Ge2Sb4STe7 [Pm]
functional: r2SCAN meta-GGA
calculated bandgap energy: 0.32 eV

Ta5Ru6Pt [Immm], (001) surface, 6.3 Å film
functional: DFT (PBEsol)
calculated bandgap energy: 0.00 eV

W2MoS6 [Cm], sheet, 2 layers
functional: HSE06@PBE
calculated bandgap energy: 1.78 eV

Sb₂Se₂Te [C2/m]
functional: HSE06+D3(BJ)
calculated bandgap energy: 0.72 eV

CaAu₅Ge₂ [Immm]
functional: DFT-LDA
calculated bandgap energy: 0.00 eV

CsHO(100) surface [Pnma], t_film = 6.6 Å
functional: r2SCAN+rVV10
calculated bandgap energy: 3.26 eV

La₂Au₄Zn₂AlGa [C222]
functional: HSE06 hybrid DFT
calculated bandgap energy: 0.00 eV

Sc₆SbSe₅ [C2/m]
functional: HSE06 hybrid DFT
calculated bandgap energy: 0.00 eV

MgSe [I4̄3m]
functional: HSE06 hybrid DFT
calculated bandgap energy: 3.69 eV
experiment: MgSe (zinc blende, F-43m): band gap 4.05 eV (300 K)

Co₅Cu₂(112̄0) surface [R3̄m], t_film = 3.7 Å
functional: r2SCAN meta-GGA
calculated bandgap energy: 0.00 eV

V₂Mo(110) surface [I4/mmm], t_film = 8.5 Å
functional: DFT-LDA
calculated bandgap energy: 0.00 eV

Hf2TiPd2Ni2As4 [Pm]
functional: HSEsol
calculated bandgap energy: 0.00 eV

Sc3Ru2PdIn3 [P-62m], (10-10) surface, 6.6 Å film
functional: r2SCAN meta-GGA
calculated bandgap energy: 0.00 eV

SmPtSi [I41md]
functional: mTASK
calculated bandgap energy: 0.00 eV

BaCa₂Mg(110) surface [P4/mmm], t_film = 11.1 Å
functional: DFT (PBEsol)
calculated bandgap energy: 0.00 eV

IrAsTe(010) surface [Pca2₁], t_film = 6.2 Å
functional: HISS+SOC
remark: doubtful: the step to a band edge, which was taken from another method's bands, may not hold here
calculated bandgap energy: 1.57 eV

ZrPdAg(100) surface [I4mm], t_film = 8.7 Å
functional: r2SCAN+SOC
calculated bandgap energy: 0.00 eV

MnFe₃Co, thin film exposing the (010) face, ≈8-Å-thick layer with the outermost Mn substituted by Pd, indices in the ordered crystal's lattice basis
functional: HISS
calculated bandgap energy: 0.00 eV

hexagonal FeGe(101̄1) surface, t_film = 7.7 Å
functional: HSE06 hybrid DFT
calculated bandgap energy: 0.00 eV
experiment: bulk FeGe (hexagonal kagome (CoSn type), P6/mmm): band gap 0 eV (metallic, no gap)

VSn₃SSe₇ [Pm]
functional: HSE06+D3(BJ)
remark: doubtful: the run may have ended in a false, metastable or unconverged electronic or spin state
calculated bandgap energy: 0.26 eV

Sr2Sc2Bi2S [I4/mmm], (100) surface, 9.7 Å film
functional: r2SCAN meta-GGA
calculated bandgap energy: 0.00 eV

In₂MnTi₂S₆ [C2/m]
functional: PBEsol+DMFT
calculated bandgap energy: 0.00 eV

GaAlAsSb(010) surface [Pmc2₁], t_film = 21.6 Å
functional: HSE12s
calculated bandgap energy: 0.91 eV

Ti₄Nb₃Pt₂(101̄0) surface [P3̄m1], t_film = 7.7 Å
functional: HSE06 hybrid DFT
calculated bandgap energy: 0.00 eV

Be3HgTe2S2 [Cmm2]
functional: r2SCAN+rVV10
calculated bandgap energy: 0.96 eV

SrCu₂Se₂(112̄0) surface [P3̄m1], t_film = 4.1 Å
functional: HSE06 hybrid DFT
calculated bandgap energy: 2.12 eV

Ba₃SiI₂(010) surface [Fddd], t_film = 6.9 Å
functional: DFT (PBEsol)
calculated bandgap energy: 0.33 eV

BaZnGa(112̄0) surface [P6₃/mmc], t_film = 10.9 Å
functional: DFT (PBEsol)
calculated bandgap energy: 0.00 eV

Ag₃PTe₄(100) surface [Pmn2₁], t_film = 17.3 Å
functional: HSE03
calculated bandgap energy: 1.15 eV

Sr₂HfPbO₆(010) surface [P2₁/c], t_film = 11.8 Å
functional: HISS
calculated bandgap energy: 3.99 eV

TaMoRhCo [Fmmm]
functional: optB88-vdW
calculated bandgap energy: 0.00 eV

AuCu2InSn4 [P-3m1]
functional: r2SCAN+SOC
calculated bandgap energy: 0.00 eV